DFT results

Within DFT-r2SCAN, a (111) slab of PdPtHg<sub>2</sub> (Cmcm, no. 63) is found to have a workfunction of 4.69 eV.
Co on Ni's site in KNi2GaO6 (P-31m) was studied in the study of a defect (r²SCAN, along one configuration coordinate), where its room-temperature spectral width of the acceptor emission equals 0.09 eV.
Within DFT-r2SCAN, RuRh (C2/m, no. 12) is found to have a modulus of rigidity (G) of 145 GPa and an E of 376 GPa.
When CoTe2 (marcasite, Pnnm) is measured, the density is 8 g/cm³ (from X-ray cell) and the cohesive energy is 3.1 eV per atom (atomization enthalpy at 298 K, emf cell). CoTe2 (Pbcn) was studied in DFT-r2SCAN, where its D<sub>calc</sub> equals 7.81 g/cc, its decomposition energy (negative if stable) equals 31 meV per atom, its cohesive energy per atom equals 3.23 eV/atom and its density of states at the Fermi level equals 0.32 per eV per atom.
Within DD-r²SCANH with spin-orbit coupling, potassium zirconate (K<sub>2</sub>ZrO<sub>3</sub>) (Pnma, no. 62) is found to have a calculated energy band gap of 7.07 eV.
Within vdW-DF3-opt2, lanthanum nitride (LaN) (P4/nmm, no. 129) is found to have a magnetization M of 0.00 μB per atom.
Sr2Ca3V3O13 (P-6) was studied in r²SCAN+rVV10, where its E<sub>f</sub> equals -3.07 eV/atom.
A (01-18) slab of Ga<sub>2</sub>Hf<sub>5</sub>N<sub>3</sub> (R-3m, no. 166) was studied in DFT-r2SCAN, where its workfunction equals 3.34 eV.
Within DFT-r2SCAN, Na3LiP4O12 (C2) (element: Na) is found to have a binding energy of the most easily removed Na atom of 5.69 eV, an extraction voltage of the most weakly bound Na atom of 5.69 V, a partial atomic volume of the most easily extracted sodium atom of -5.4 Å³, a change in total magnetic moment of the cell on removing one Na atom of 1 Bohr magnetons and an onset potential for sodium extraction of 5.69 V.
Sc<sub>2</sub>Zr<sub>3</sub>S<sub>9</sub> (C2/m, no. 12) was studied in DFT-r2SCAN, where its D<sub>calc</sub> equals 3.35 g/cc, its decomposition energy (negative if stable) equals 11 meV per atom and its cohesive energy per atom equals 5.62 eV/atom.
In the lab, CaTeO3 (P-1) shows a volume of 16.41 Å³/atom (200 K, diffraction). Within r²SCAN+rVV10, CaTeO3 (Pca21) is found to have an atomic volume of 16.8 Å3/atom.
Within DFT-r2SCAN, KSr<sub>2</sub>PbCuO<sub>4</sub> (P-1, no. 2) is found to have a modulus of rigidity (G) of 28 GPa and an E of 71 GPa.